PbSiPSb (R3m, rhombohedral) was studied in rev-vdW-DF2, where its volume equals 32.1 Å³ per atom. Within MEAM (force field), L12 Pd3Fe (Pm-3m) (-2.4% biaxial strain in the (001) plane) is found to have a volume of 14.0 Å³ per atom. Hf2ZrTi2N5 (I4/mmm, tetragonal) (+1.5% biaxial strain in the (001) plane) was studied in PET-OMat-S (machine-learned potential), where its volume equals 11.3 Å³ per atom. alpha-quartz SiO2 (+0.75% biaxial strain in the (11-20) plane) was studied in Tersoff (force field), where its volume equals 13.9 Å³ per atom. Measurements on unstrained SiO2 (P3221) find a volume of 12.56 Å³/atom (diffraction). Within PBEsol, fluorite-type PtAl2 (Fm-3m) is found to have a volume of 17.2 Å³ per atom. When it is measured, the volume is 17.20 Å³/atom (diffraction). Within PET-OMat-S (machine-learned potential), Ag2CuSn (P21/m, monoclinic) (-2.4% biaxial strain in the (001) plane) is found to have a volume of 17.8 Å³ per atom. AsF5 (I4/m, tetragonal) was studied in PBE+D3(BJ) (remark: doubtful), where its volume equals 13.7 Å³ per atom. Experiment gives AsF5 (P63/mmc) a volume of 15.42 Å³/atom (diffraction). Within LDA, Sc2YInO6 (R3, rhombohedral) (+1% biaxial strain in the (0001) plane) is found to have a volume of 12.2 Å³ per atom. NaLiCu2S2 (Immm, orthorhombic) was studied in MACE-MPA-0 (machine-learned potential), where its volume equals 23.2 Å³ per atom. Se (P3121, trigonal) was studied in LDA, where its volume equals 22.8 Å³ per atom. When it is measured, the volume is 27.10 Å³/atom (diffraction). Ge3SnO8 (C2/m, monoclinic) was studied in rigid-ion Morse (force field), where its volume equals 10.0 Å³ per atom. Within SevenNet-0 (machine-learned potential), Cs2Pb2Br3I3 (Pmmm, orthorhombic) (at 2 GPa) is found to have a volume of 43.8 Å³ per atom. graphite (C) (P63/mmc, hexagonal) was studied in rVV10, where its volume equals 8.9 Å³ per atom. Experimentally, C (P63/mmc) has a volume of 8.82 Å³/atom (diffraction). Within PBEsol, α-quartz-type GaAsO4 (-2.4% uniaxial strain along [11-20]) is found to have a volume of 13.7 Å³ per atom. As measured, unstrained GaAsO4 (P3121) has a volume of 13.63 Å³/atom (293 K, diffraction). Within LDA, Ta2MoGa (Fm-3m, cubic) is found to have a volume of 15.9 Å³ per atom. YInTaNbO8 (P2) was studied in MACE-MPA-0 (machine-learned potential), where its volume equals 12.9 Å³ per atom. HfSiC2 (Cm, monoclinic) was studied in PBEsol, where its volume equals 12.7 Å³ per atom. Within r2SCAN, Co4PtGe (P-6m2, hexagonal) is found to have a volume of 12.4 Å³ per atom. Au2CuSn3 (C2/m, monoclinic) was studied in PBEsol, where its volume equals 21.1 Å³ per atom. ScAlN2 (Pmn21, orthorhombic) (Pm order with 50% unlike pairs) was studied in PBE, where its volume equals 12.2 Å³ per atom. B2 ScAg (Pm-3m) was studied in PBE, where its volume equals 20.3 Å³ per atom. In the lab, it shows a volume of 19.86 Å³/atom (diffraction). LaGaAs (I-4m2) (-3% biaxial strain in the (100) plane) was studied in PBEsol, where its volume equals 22.5 Å³ per atom. Within AM05, B1 AgF (-0.5% biaxial strain in the (110) plane) is found to have a volume of 14.9 Å³ per atom. In the lab, unstrained AgF (Fm-3m) shows a volume of 14.89 Å³/atom (diffraction). Within PET-OMat-S (machine-learned potential), Fe8Co5Pd3 (Cmm2, orthorhombic) is found to have a volume of 12.5 Å³ per atom. MgBiVO5 (P21/c, monoclinic) (+1.6% biaxial strain in the (001) plane) was studied in PET-OMat-S (machine-learned potential), where its volume equals 14.9 Å³ per atom. Cu3Au-type NbIr3 was studied in LDA, where its volume equals 14.3 Å³ per atom. As measured, NbIr3 (Pm-3m) has a volume of 14.75 Å³/atom (diffraction). tetragonal BiOCl (P4/nmm) was studied in r2SCAN+D3(BJ), where its volume equals 18.5 Å³ per atom. Measurements on it find a volume of 18.49 Å³/atom (293 K, diffraction). Within PBE, Hf3ZrN4 (Cmmm, orthorhombic) (at 1.5 GPa) is found to have a volume of 11.7 Å³ per atom. Within PBE, Mn2SeSO8 (Amm2, orthorhombic) is found to have a volume of 13.2 Å³ per atom. Within PBE+U, RbNiSnO4 (Pnma, orthorhombic) is found to have a volume of 16.5 Å³ per atom. SrBaO2 (R-3m, rhombohedral) (at 4 GPa) was studied in AM05, where its volume equals 18.3 Å³ per atom. Within PBE+D3(BJ), TiSnSe4 (P2/m) (at 4 GPa) is found to have a volume of 21.6 Å³ per atom.